crystal  space group  case  theory  remark  result  observed
Na2Te  Fm-3m  on the r2SCAN+rVV10 structure  PBE0  -  computed least direct gap 3.57 eV  -
zinc-blende BeSe  F-43m  -  HSE06+D3  -  lattice constant a 5.079 Å  a = 5.14 Å (cF8)
InTlP2Se6  #2  -  optB88-vdW  -  lattice constant a 6.548 Å; lattice constant b 7.621 Å; lattice constant c 12.287 Å; cell angle α 100.08 degrees; cell angle β 93.82 degrees; cell angle γ 114.03 degrees  -
Tl-2212 (TBCCO-2212)  -  -  LAK  -  energy of formation -1.73 eV/atom  -
Tl2TeBr6  #128  based on the r²SCAN-rVV10 crystal structure  evGW0  -  computed band gap 3.38 eV  optical gap = 2.06 eV (optical)
Au2Ho  #139  -  MACE-MPA-0 (a learned potential that was trained on PBE), at its own relaxed structure and not DFT's  -  energy of formation -0.88 eV/atom  -
rutile tin(IV) oxide  -  -  vdW-DF3-opt2  -  isotropic shear modulus 86.5 GPa; isotropic Young's modulus 225 GPa; isotropic Poisson's ratio 0.298; elastic constant C11 224 GPa; elastic constant C12 159 GPa; elastic constant C13 136 GPa  shear modulus = 101.7 GPa, Young's modulus = 262 GPa (single crystal, Voigt-Reuss-Hill average of ultrasonic elastic constants), Poisson's ratio = 0.29 (single crystal, Voigt-Reuss-Hill average of ultrasonic elastic constants), C11 = 261.7 GPa (cassiterite (rutile structure), 298 K), C12 = 177.2 GPa (single crystal), C13 = 156 GPa (single crystal, ultrasonic pulse superposition)
Mo  Im-3m  -  revTPSS  -  longitudinal speed of sound 6.66 km/s; transverse speed of sound 3.57 km/s; Debye temperature 476 K  longitudinal speed of sound = 6300 m/s, or 6.3 km/s (typical value), transverse speed of sound = 3.35 km/s (polycrystal, 295 K), Debye temperature = 474 K (from the elastic constants, on a single crystal)
wurtzite aluminium nitride  -  -  PBE0  -  isotropic shear modulus 131 GPa; isotropic Young's modulus 327 GPa; isotropic Poisson's ratio 0.244; elastic constant C11 408 GPa; elastic constant C12 141 GPa; elastic constant C13 110 GPa  shear modulus = 131 GPa (ceramic, average over several tests, plate impact tests), Young's modulus = 340 GPa, Poisson's ratio = 0.25 (hexagonal, ceramic), C11 = 410 GPa, C12 = 149 GPa (wurtzite, 298 K), C13 = 99 GPa (wurtzite, 298 K)
Na  Im-3m  -  r²SCAN+D4  -  isotropic shear modulus 2.93 GPa; isotropic Young's modulus 7.80 GPa; isotropic Poisson's ratio 0.332; elastic constant C11 8.8 GPa; elastic constant C12 7.2 GPa; elastic constant C13 7.2 GPa  shear modulus = 1.7 GPa (295 K, acoustic), Young's modulus = 6.8 GPa (bcc), Poisson's ratio = 0.342 (bcc), C11 = 7 GPa (bcc, single crystal, 298 K), C12 = 6.33 GPa (single crystal, 298 K)
δ-aluminium oxide hydroxide  #31  -  r²SCANh  -  computed least direct gap 7.87 eV  -
ZnTe  F-43m  -  r²SCAN+D3  -  isotropic shear modulus 25.5 GPa; isotropic Young's modulus 65.9 GPa; isotropic Poisson's ratio 0.289; elastic constant C11 73.9 GPa; elastic constant C12 41.1 GPa; elastic constant C13 41.1 GPa  shear modulus = 23.5 GPa, Young's modulus = 61 GPa (literature aggregate value), Poisson's ratio = 0.3 (isotropic average of measured elastic constants), C11 = 71.3 GPa (300 K), C12 = 40.7 GPa (300 K)
D03 Fe3Ga  Fm-3m  -  HSE06+D3  -  volume 12.4 Å³/atom  Fe3Ga (Pm-3m): volume = 12.45 Å³/atom (diffraction)
sodium triborate (NaB3O5)  #14  -  vdW-DF-cx  -  energy of formation -2.44 eV/atom  formation enthalpy = -2299.1 kJ/mol (monoclinic, 298 K)
antifluorite dimagnesium stannide  #225  -  SCAN  -  bulk modulus 47 GPa  bulk modulus = 41.3 GPa (single crystal, from measured single-crystal elastic constants)
alpha-anhydrous beryllium sulfate  -  -  r2SCAN meta-GGA  -  energy of formation -1.98 eV/atom  formation enthalpy = -287 kcal/mol, or -2.074 eV/atom (α, 298 K)
corundum-type Ta2Mg4O9  -  -  HSE06 hybrid DFT  -  computed least direct gap 6.03 eV  -
cerussite (PbCO3)  Pnma  -  BLYP  -  energy of formation -1.41 eV/atom  formation enthalpy = -699.2 kJ/mol (cerussite, 298.15 K)
KYbW2O8  C2/c  -  r²SCAN+D3  in its own antiferromagnetic order  net moment 0.00 μB/atom  -
CdSiP2  I-42d  on the r2SCAN structure  G₀W₀@PBE  -  computed band gap 1.99 eV  band gap = 2.1 eV (chalcopyrite, 300 K)
half-Heusler titanium cobalt antimonide  -  -  r2SCAN meta-GGA  -  bulk modulus 154 GPa  -
chalcopyrite zinc germanium diarsenide  -  -  revPBE+D3  -  energy of formation -0.07 eV/atom  formation enthalpy = -73.2 kJ/mol
zirconium disilicide (ZrSi2)  #63  -  PBE0  -  energy of formation -0.70 eV/atom  formation enthalpy = -159 kJ/mol (C49, 298 K)
Au3Y  #59  -  LAK  -  volume 21.6 Å³/atom  -
enargite-type copper(I) tetrathiophosphate  -  -  r²SCAN+D3  -  computed least direct gap 1.53 eV  -
cubic Laves phase Al2Gd  -  -  DFT (PBE)  -  bulk modulus 76 GPa  bulk modulus = 75.3 GPa
L21 AlNbNi2  -  -  r²SCAN+rVV10  -  volume 13.1 Å³/atom  -
NbCuCs2Se4  #70  -  SCAN  -  volume 34.0 Å³/atom  volume = 33.39 Å³/atom (293 K, diffraction)
PdGd  #63  -  HSEsol  -  volume 22.3 Å³/atom  volume = 22.41 Å³/atom (diffraction)
TiP-type molybdenum monocarbide  -  -  revTPSS  -  energy of formation 0.00 eV/atom  MoC (phase not stated): formation enthalpy = -28.5 kJ/mol, or -0.148 eV/atom (298.15 K)
Td-tungsten(IV) telluride  -  -  r²SCAN+D4  -  volume 26.6 Å³/atom  -
gamma-Ni31Si12  -  -  vdW-DF3-opt2  -  volume 10.8 Å³/atom  volume = 11.01 Å³/atom (diffraction)